DFT results

* Rb₂TlKH₄ (Cmmm), on the lattice of CsRb2KH4: BEEF-vdW (remark: without LO-TO splitting) highest optical phonon frequency at Γ 699 cm⁻¹
* alpha-Al₄SiC₄, +3% uniaxial strain along [1-100], other dimensions held: HSE06 calculated VBM–CBM gap 1.75 eV [experimental value: unstrained Al4SiC4 (hexagonal, P63mc): band gap = 2.4 eV (single crystal, UV-Vis-NIR transmittance)]
* SbO2At (Cmcm), -2% biaxial strain in the (001) plane: r2SCAN+D3(BJ) a 3.751 Å, lattice parameter b 20.70 Å, c-axis lattice parameter 4.034 Å, ρ 7.713 g/cm3, mean NN distance 2.268 Å, shortest center-to-vertex distance in the Sb coordination polyhedron 1.916 Å
* Nb₂PtS₄Se₂ (P3m1): rev-vdW-DF2 lowest optical-branch frequency at the BZ center (negative for an imaginary mode) 20.03 cm⁻¹
* cobalt monoboride (Cmcm), +3.38% shear strain between [010] and [100]: PBEsol+DMFT max. long-lived d moment (PM state) 0.095 Bohr magnetons, maximum equal-time d-shell moment 1.410 Bohr magnetons, quasiparticle mass enhancement 1.317
* LaTiCu₂Ga (I-4m2), on the lattice of LaTiIr2Ga: HISS calculated VBM–CBM gap 0.00 eV
* ordered AlP₀.₈As₀.₂ (Imm2): PET-OMAD-S (machine-learned potential) Debye temperature from elastic constants 474.3 K
* SnGe₅ (P-4m2): SOGGA D(E) averaged from about 0.4 eV below to about 0.4 eV above E_F 0.078 states/eV per atom